Simulation summary

LaCuAl2Ga (#107), -1.5% biaxial strain in the (001) plane / DFT (PBEsol) / volume: 18.6 Å³ per atom
AuZrAsO5 (C2/c) / HSE06 hybrid DFT (remark: doubtful) / hole mass (harmonic mean over directions): 1.925 m_e
Y2TiMoO8 (#82) / HSE06 hybrid DFT / calculated smallest direct gap: 4.029 eV
TiCu5 (#216) / r²SCAN+SOC (remark: doubtful: it includes the strain energy of another functional's geometry) / formation energy: -0.01 eV per atom
lithium peroxide (#12) / DFT (PBEsol) / calculated smallest direct gap: 2.899 eV; vs experiment: LiO (P63/mmc): optical gap 3.0 eV (powder, 295 K, UV/Vis diffuse reflectance)
Mo3Al (#63) / EAM (force field) / shear modulus (Hill average): 77.57 GPa / Young's modulus (Hill average): 202.4 GPa / Poisson's ratio (Hill average): 0.304 / longitudinal speed of sound in a polycrystal: 5.841 km/s / transverse speed of sound in a polycrystal: 3.097 km/s / elastic Debye temperature: 407.6 K
digallium pentatelluride (#36) / rVV10 (remark: without LO-TO splitting) / highest zone-center phonon: 226 cm⁻¹
TaW4 (#139) / r2SCAN meta-GGA / density: 18.73 g/cm³ / mean distance to the nearest neighbour: 2.745 Å / lattice constant a: 3.187 Å / lattice constant c: 16.00 Å / mean distance from the W site to its first shell of neighbours: 2.878 Å
LiSbSe2 (#166) / MS0 / volume: 22.9 Å³ per atom
Pt2AgZn (P4/mmm), at 6 GPa / r2SCAN meta-GGA (remark: without LO-TO splitting) / highest zone-center phonon: 229 cm⁻¹
α-titanium (#194) / TM / volume: 17.2 Å³ per atom; vs experiment: volume 17.66 Å³/atom (diffraction)
SrPb2Bi (P4/mmm) / HSE06 hybrid DFT (remark: doubtful) / mean Fermi velocity: 6.728 10⁵ m/s
Ti2WRu (Fm-3m) / HSE06 hybrid DFT / calculated band gap: 0.00 eV
MgAl2GeN4 (I-42m) / r2SCAN meta-GGA / volume: 11.0 Å³ per atom
NaHg2AlS4 (#121) / DFT (PBEsol) / lowest optical phonon at the zone centre (negative if imaginary): 20.60 cm⁻¹
Mo8Pd (I4/mmm) / HISS / calculated band gap: 0.00 eV